With MS2, we obtain for As₁₀Be₁₀MgMn₄ in C2/m a volume of 15.3 Å³/atom.

With r2SCAN, we obtain for O₂Te in P3₂21 a volume of 15.8 Å³/atom. Experiment gives O2Te (P41212) a volume of 14.70 Å³/atom (diffraction).

Calculations on NbO₄V in C2/m with r2SCAN+U yield a volume of 12.8 Å³/atom.

Calculations on ScWMoB6 in Pbam with r2SCAN yield a volume of 9.4 Å³/atom.

With r2SCAN, we obtain for Na₂S₄ScY in R3̄m a volume of 21.4 Å³/atom.

With r2SCAN, we obtain for monazite-type CaSO4 in P21/c a volume of 12.8 Å³/atom. As measured, CaSO4 (Cmcm) has a volume of 12.73 Å³/atom (diffraction).

With r2SCAN0, we obtain for pyrochlore Sc2Si2O7 in Fd-3m a volume of 8.9 Å³/atom. When Sc2Si2O7 (C2/m) is measured, the volume is 11.47 Å³/atom (diffraction).

Calculations on chalcopyrite As₂CdGe with r2SCAN+rVV10 yield a volume of 24.9 Å³/atom.

With r2SCAN+D4, we obtain for grumiplucite (Bi₂HgS₄) a volume of 25.6 Å³/atom. Experiment gives it a volume of 25.32 Å³/atom (diffraction).

Calculations on AuMn₃Te₄Tl in Ima2 with r2SCAN+rVV10 yield a volume of 30.5 Å³/atom.

With r2SCAN, we obtain for Pd₃SeTa₄W in P4/nmm a volume of 17.2 Å³/atom.

With r2SCAN+rVV10, we obtain for Ge₄Te₅Zn in P3m1 a volume of 27.5 Å³/atom.

With r2SCAN, we obtain for Ge₄Nd₄PbSnZn₁₂ in Pmm2 a volume of 19.6 Å³/atom.

With r2SCAN, we obtain for BiC₄Ti₈ in C2/m a volume of 13.9 Å³/atom.

Calculations on Bi₈S₁₄W₇ in P3 with r2SCAN+rVV10 yield a volume of 24.9 Å³/atom.

With r2SCAN, we obtain for O₃SiZn in P2₁ a volume of 13.1 Å³/atom. In experiments on O3SiZn (C2/c), the volume is 11.05 Å³/atom (diffraction).

Calculations on Br₆Cd₂CsRb in R32 with r2SCAN+rVV10 yield a volume of 32.6 Å³/atom.

Calculations on Cs₂F₆Sn in P3̄m1 with r2SCAN yield a volume of 19.3 Å³/atom.

Calculations on Ir₄KO₈ in I4/m with PBEsol yield a volume of 11.9 Å³/atom. In the lab, it shows a volume of 12.23 Å³/atom (110 K, diffraction).

With r2SCAN, we obtain for F₃MoO₂₄Re₂W₆ in C2/m a volume of 13.8 Å³/atom.

Calculations on GaGe₄Os₂Re in P4̄n2 with r2SCAN yield a volume of 15.2 Å³/atom.

Calculations on Ag₄Cd₃Mg in Im3̄m with r2SCAN yield a volume of 18.6 Å³/atom.

Calculations on AlMoO₄ in Cmmm with r2SCAN+U yield a volume of 10.0 Å³/atom.

With r2SCAN+U, we obtain for NiO₃Ra in R3̄m a volume of 13.4 Å³/atom.

Calculations on ZnVO3 in Cc with r2SCAN yield a volume of 9.9 Å³/atom.

Calculations on CoAl6 in Cmcm with r2SCAN yield a volume of 14.7 Å³/atom.

Calculations on AlLi₅Ni₄O₁₂Ti₂ in C2 with r2SCAN yield a volume of 8.6 Å³/atom.

With r2SCAN, we obtain for Ca₃SnTe₄ in Pm3̄m a volume of 32.5 Å³/atom.

Calculations on HMoS in R3m with r2SCAN yield a volume of 14.7 Å³/atom.

With r2SCAN+rVV10, we obtain for Ca₂GeSnTe₄ in Cm a volume of 31.4 Å³/atom.

Calculations on Be₂Nb₂O₇ in P1̄ with HSE06 yield a volume of 11.5 Å³/atom.

With r2SCAN, we obtain for As₂MoTe₂ in P3m1 a volume of 27.6 Å³/atom.